Calculated properties

According to DFT (PBEsol), lithium strontium zinc fluoride (LiSrZnF<sub>6</sub>) (space group P312) has a lowest optical phonon at the zone centre (negative if imaginary) of 81.05 cm⁻¹.

At the SOGGA level, lithium zinc gallium sulfide (LiZn<sub>2</sub>GaS<sub>4</sub>) (space group I-42m) shows a hole mass (harmonic mean over directions) of 0.517 m_e.

At the hybrid DFT (HSE06) level, pyrite-type SnO<sub>2</sub> (space group Pa-3) ([110], [001] shear strain component = +2.25%) shows a calculated band gap of 2.64 eV. Experiment gives unstrained SnO2 (phase not stated) a band gap of 3.5 eV (before swift heavy ion irradiation).

At the DD-RSH-CAM level, cobalt antimonide (CoSb<sub>3</sub>) (space group Im-3) (at a pressure of 1 GPa) shows a calculated band gap of 0.69 eV. Experimentally, CoSb3 (skutterudite, Im-3) at ambient pressure has a band gap of 0.2 eV (approximate value).

At the PET-OMAD-S (machine-learned potential) level, vanadium hydride (VH) (space group Cccm) shows a volume of 7.7 Å³ per atom.

At the BLYP level, MgWS4 (space group P2/c) (-1.5% biaxial strain in the (100) plane) shows a volume of 21.6 Å³ per atom.

According to r²SCAN+D3(BJ), platinum nickel selenide (PtNiSe<sub>4</sub>) (space group P2/m) has a lowest optical phonon at the zone centre (negative if imaginary) of 107.0 cm⁻¹.

According to PBE0, B2 N1 P1 (space group P-4m2) (at a pressure of 2 GPa) has a calculated smallest direct gap of 2.104 eV.

According to DFT (r2SCAN), 4H-Cu (space group P6<sub>3</sub>/mmc) (remark: doubtful) has a mean Fermi velocity of 10.31 10⁵ m/s.

According to BEEF-vdW, Al1 Bi1 O2 S1 (space group P4mm) has a lowest optical phonon at the zone centre (negative if imaginary) of 122.5 cm⁻¹.

At the DFT (r2SCAN) level, Au4 Eu2 Ga1 In2 Zn1 (space group C222) shows a formation energy of -0.60 eV per atom.

According to MN12-L, barium titanium niobium oxide (Ba<sub>2</sub>TiNbO<sub>6</sub>) (space group Fm-3m) (at a pressure of 6 GPa) has a density of states within about 0.2 eV of the Fermi level of 0.210 states/eV per atom.

At the hybrid DFT (HSE06) level, delta-WN (space group P-6m2) (+1% biaxial strain parallel to (10-10)) shows a density of states within about 0.2 eV of the Fermi level of 0.437 states/eV per atom, a mean Fermi velocity of 8.333 10⁵ m/s, an energy relative to the unstrained cell of 5.417 meV/atom and a mean in-plane stress, positive in tension of 8.496 GPa.

According to DFT (r2SCAN), C1 Si1 Ta2 (space group Pmn2<sub>1</sub>) has a volume of 14.1 Å³ per atom.

According to DFT (PBEsol), vanadium lithium copper carbide (V<sub>4</sub>LiCuC<sub>2</sub>) (space group P-6m2) has a calculated band gap of 0.00 eV.

At the DFT (r2SCAN) level, intermetallic TiNbAgAl<sub>5</sub> (space group P4/mmm) shows a volume of 16.2 Å³ per atom.

According to hybrid DFT (HSE06), Mg1 P4 Si2 Zn1 (space group I-4) has a formation energy of -0.43 eV per atom.

At the TM level, tin antimonide (SnSb) (space group R3m) (keeping the BiSb lattice) shows a calculated band gap of 0.00 eV. Measurements on unstrained SnSb (alloy, R-3m) find a band gap of 0 eV (metallic, no gap).

At the HLE17 level, AlBN2 (space group P3m1) (at 5 GPa) shows a calculated smallest direct gap of 5.712 eV.

According to DFT (PBEsol), intermetallic MnCo<sub>2</sub> (space group Fd-3m) has a formation energy of 0.14 eV per atom.

At the DFT (r2SCAN) level, Nb6VPt (space group Pm-3) (remark: doubtful) shows an electron-phonon coupling constant λ of 1.003 and an electrons' mean free path at 300 K of 1.479 nm.

According to DFT (r2SCAN), manganese platinum bismuth antimonide (Mn<sub>4</sub>Pt<sub>4</sub>BiSb<sub>3</sub>) (space group P-43m) has a formation energy of -0.56 eV per atom.

According to DFT (r2SCAN), In2GaAlAs4 (space group Cm) has a density of 5.080 g/cm³, a mean distance to the nearest neighbour of 2.500 Å, a lattice constant a of 13.85 Å, a lattice constant b of 4.165 Å, a lattice constant c of 7.207 Å and a β of the conventional cell of 100.0 °.

At the DFT (PBEsol) level, Ac1 Cs1 Se1 Te1 (space group R3m) (-0.8% uniaxial strain parallel to [0001]) (remark: without LO-TO splitting) shows a highest zone-center phonon frequency of 129 cm⁻¹.